B2NP (space group R3m), (0001) biaxial strain, ε = +3% | GFN1-xTB (tight binding) | E_strained − E_unstrained 22.74 meV/atom | average in-plane stress (tensile positive) 13.29 GPa
ordered In0.5Ga0.5S0.25Se0.75 (space group P3m1) | MACE-MPA-0+D3(BJ) (machine-learned potential) | volume 27 A^3/atom
galena (PbS), (001) biaxial strain, ε = +0.75% | MACE-MPA-0 (machine-learned potential) | volume 28 A^3/atom; vs expt.: unstrained PbS (Fm-3m): volume 26.06 Å³/atom (250 K, diffraction)
bcc Sr | PBE | lattice parameter a 4.756 Å | mass density 2.705 g/cc | mean nearest-neighbor separation 4.119 Å; vs expt.: a = 4.85 Å (γ (bcc), high-temperature phase), density 2.52 g/cm³ (γ, bcc, high-temperature phase, actual measurement temperature unclear)
ZrW2N3 (space group I4/mmm) | optB86b-vdW | ΔHf -0.6 eV per atom
B2 NiAl | PBE | volume 12 A^3/atom; vs expt.: volume 11.96 Å³/atom (diffraction)
ordered In0.5Ga0.5S0.5Se0.5, atomically thin sheet | SCAN (remark: doubtful) | ionization potential (IP) 6.1 eV
InAl3O6 (space group Cm), -2.25% biaxial strain in the (100) plane | WC | calculated electronic band gap 3.3 eV
In2GaAlN4 (space group Cm) | PET-OMat-S+D3(BJ) (machine-learned potential) | volume 13 A^3/atom
NaMnO2 (space group P-1), P = 4.5 GPa | PBEsol | magnetization M 0.0 Bohr magnetons per atom
CoPt4Ni3Si8 (space group Pm), +0.8% uniaxial deformation along [001] | PBE | average transverse strain -0.248 %
In2GaAlAs4 (space group Pmm2), +1.2% biaxial strain in the (010) plane | PBEsol | volume 26 A^3/atom
CdP2O6 (space group C2/c) | PBE | mass density 3.671 g/cc | mean nearest-neighbor separation 1.608 Å | lattice parameter a 10.44 Å | cell parameter along the b axis 9.700 Å | unit cell dimension c 5.039 Å | β (conventional cell) 106.5 °; vs expt.: CdP2O6 (orthorhombic, P212121): density 3.88 g/cm³ (X-ray diffraction)
trigonal Se (space group P3_221) | HSE06 | calculated lowest direct bandgap 1.136 eV; vs expt.: smallest direct gap 1.95 eV (at an unstated temperature)
MgZnCl4 (space group P2/m) | PBE+D3(BJ) | static relative permittivity 7
hexagonal MnTe, (0001) biaxial strain, ε = +1.6% | SCAN | magnetization M 0.0 Bohr magnetons per atom
Cu6GaBi (space group P-6m2), -1% biaxial strain in the (0001) plane | PBE | volume 15 A^3/atom
Pt4Pd2GeSi2 (space group Immm), +3% uniaxial deformation along [010] | PBEsol | volume 16 A^3/atom
RhTe2 (space group Pnnm), +1% uniaxial deformation along [010] | PBEsol+SOC | calculated electronic band gap 0.0 eV; vs expt.: unstrained RhTe2 (pyrite type, Pa-3): band gap 0 eV (a metal, no gap)
RuAs4 (space group P2_1/c), (100) biaxial strain, ε = -2% | PBE | volume 19 A^3/atom
LiPtIn2 (space group Fm-3m) | optB86b-vdW (remark: without LO-TO splitting) | highest Γ-point phonon frequency 298 cm-1
RhCo3 (space group P-6m2) | r2SCAN+rVV10 | magnetization M 0.0 Bohr magnetons per atom
cubic Laves phase CaPd2, P = 4 GPa | r2SCAN | volume 18 A^3/atom
Ga4SnO8 (space group C2/m), (100) biaxial strain, ε = +4.5% | MACE-MPA-0 (machine-learned potential) | volume 12 A^3/atom